compound  symmetry  case  method  remark  computed minimum direct band gap [eV]  experimental value
GaAl2As3  Imm2  -  HSE06@PBE  -  1.942  -
zirconium germanate (ZrGeO4)  I-4m2  at 8 GPa  HSE06@PBE  -  5.493  -
TlAlPAs  P3m1  on the lattice of InAlPAs  DFT-r2SCAN  -  0.274  -
ZnAlPS  R3m  -  HSE06@PBE  -  3.003  -
CaMg2Sb2  P-3m1  +2.4% biaxial strain in the (10-10) plane  r2SCAN+SOC  -  1.859  -
SnSi9  I-4  on the lattice of GeSi9  HSE06@PBE  -  1.737  -
w-aluminum nitride  -  -  PBE0  -  6.282  band gap 6.02 eV (298 K, direct)
epsilon-iron monosilicide  -  -  GW (G0W0 from PBE)  doubtful: the step to a band edge, which was taken from another method's bands, may not hold here  0.179  smallest direct gap 0.08 eV (single crystal, 4.2 K, infrared reflectivity and THz spectroscopy)
In3GaTe2Se2  F222  -2% uniaxial strain along [001]  DFT-HSE06  -  0.476  -
zinc blende aluminium phosphide  -  +0.8% biaxial strain in the (111) plane  DFT-PBE  -  2.923  unstrained AlP (F-43m): smallest direct gap 3.56 eV (300 K)
CdZn2O3  Cm  +2.25% shear strain between [100] and [010]  DFT-PBEsol  -  0.173  -
GeSi3O8  C2/m  +1% biaxial strain in the (010) plane  HSE06@PBE  -  5.931  -
CdSnO2  P4mm  at 2 GPa  DFT-HSE06  -  1.662  -
Ga2CS  R3m  +2% uniaxial strain along [0001], other dimensions held  HSE06@PBE  -  1.959  -
BN  Fmm2  +1.5% biaxial strain in the (010) plane  HSE06@PBE  -  5.829  BN (hexagonal (h-BN), P63/mmc): smallest direct gap 6.4 eV (film, 300 K, photocurrent spectroscopy)
tantalum(V) oxide (Ta2O5)  Pmm2  +2% biaxial strain in the (001) plane  DFT-r2SCAN  -  2.898  unstrained Ta2O5 (Amm2): band gap 4.0 eV (powder, diffuse reflectance)
InY2AlN4  P-4m2  -  DFT-PBEsol  -  0.883  -
Zn2SSe  R3m  -  DFT-PBEsol  -  1.446  -
antifluorite lithia  -  at 1.5 GPa  HSE06@PBE  -  7.290  -
Sc3InAl2N6  P4mm  -0.8% biaxial strain in the (001) plane  DFT-PBE  -  0.466  -
NaBiHf2O6  Fm-3m  on the lattice of NaBiTi2O6  DFT-r2SCAN  -  2.018  -
K2TeOF4  Cmcm  at 5 GPa  DFT-r2SCAN  -  5.222  -
RbSO2F  P21/m  +2% biaxial strain in the (001) plane  PBEsol+D3  -  3.745  -
In4TeSe2S  P3m1  -  GW (G0W0 from PBEsol)  -  0.690  -